DFT results

compound, space group, case, functional, remark, result, measured
Hf₂S, "P6₃/mmc, No. 194", "V_S⁰ defect, sulfur-rich, 24 atoms/cell", PBE, -, formation energy 4.10 eV, -
PdNiP, "P31m, No. 157", "Cᵢ⁰ defect, 27-atom supercell, referenced to the pure elements", MACE-MPA-0 (machine-learned potential), -, formation energy 3.55 eV, -
Nb₂N, "P3̄m1, No. 164", "Ti_Nb defect, 1/18 substitution", PBE, -, density of states within about 0.4 eV of the Fermi level 0.456 states/eV per atom, -
AgAlSeTe, "I2₁2₁2₁, No. 24", "Al_Te⁰ defect, 32-atom supercell, referenced to the pure elements", PBE+D3, doubtful: it includes the strain energy of another functional's geometry, formation energy 2.80 eV, -
ordered Ga₀.₈Al₀.₂Sb, "Imm2, No. 44", -, MACE-MPA-0 (machine-learned potential), without LO-TO splitting, highest zone-center phonon 284 cm⁻¹, -
t-HfO₂, -, "(100) surface, 5.3 Å thick", revPBE, -, calculated smallest direct gap 2.517 eV, bulk HfO2 (phase not stated): smallest direct gap 5.9 eV
TaW3Se8, Pmm2, "neutral W vacancy (site 3 of 3), 24-atom cell", optB88-vdW, -, density of states within about 0.4 eV of the Fermi level 0.271 states/eV per atom, -
MnP-type NiSi, -, -, PBEsol, -, volume 11.8 Å³ per atom, volume 12.15 Å³/atom (diffraction)
ordered In₀.₅Ga₀.₅Se, "P6̄m2, No. 187", "Pb_Ga defect, 1/8 substitution", PBE+D3(BJ), -, substitution energy 1.41 eV, -
WMoGeSi3, Amm2, -, SevenNet-l3i5 (machine-learned potential), -, shear modulus (Hill average) 92.68 GPa; Young's modulus (Hill average) 243.0 GPa, -
Na5C3N6, Im-3m, "P substituting for C, 1 in 6", r2SCAN, doubtful, density of states within about 0.4 eV of the Fermi level 0.211 states/eV per atom, -
RbBH4, -, "(001) film, about 10 Å thick (on the ordered crystal's own axes), with Cl for the outermost H", HSE06, -, calculated band gap 2.41 eV, -
η-AuSn₄, "Ccce, No. 68", "(001) surface, 13.0 Å thick", PBEsol, -, surface energy 0.61 J/m², -
InAl4Sb5, P1, -, PBEsol, -, calculated widest gap near the Fermi level 0.813 eV; calculated gap between filled and empty levels 0.813 eV, -
BaPbSO5, Cm, -, PBEsol, -, hole mass (harmonic mean over directions) 2.435 m_e, -
ordered Si₀.₅Ge₀.₅, "P6̄m2, No. 187", "(0001) surface, slab thickness 19.4 Å, H-passivated", HSE06@PBE, -, ionization energy 4.55 eV, -
ZnCd₄HgS₆, "Pm, No. 6", -, Stillinger-Weber (force field), -, bulk modulus 64 GPa, -
ScIrAs, "P31m, No. 157", "Nᵢ⁰ defect, 27-atom simulation cell", r2SCAN, -, density of states within about 0.4 eV of the Fermi level 0.393 states/eV per atom, -
LiFeN, "P6₃mc, No. 186", -, PET-OMat-S (machine-learned potential), -, formation energy -0.31 eV per atom, -
GeSi₁₃, "Cm, No. 8", "Ge_Si⁰ defect (site 4 of 13), 42-atom simulation cell", PBEsol, -, mean outward shift of the defect site's first shell of neighbours 0.035 Å; largest shift of a host atom 0.036 Å, -
AuCuSn₂, "P6̄m2, No. 187", "Cu_Sn⁰ defect (next to 3 Au and 3 Cu), 32-atom simulation cell", PBEsol, -, density of states within about 0.4 eV of the Fermi level 0.363 states/eV per atom, -
delta-HfN, -, "(001) surface, 6.7 Å thick", PBE, -, density of states within about 0.2 eV of the Fermi level 0.274 states/eV per atom, -
Hf₂Ta₃, "C2/m, No. 12", -, LDA, -, formation energy 0.09 eV per atom, -
GeSb2Se2Te2, -, "neutral Ge-on-Se antisite (next to 3 Sb) in a sheet, 28-atom cell", PBE, doubtful, work function 5.62 eV, -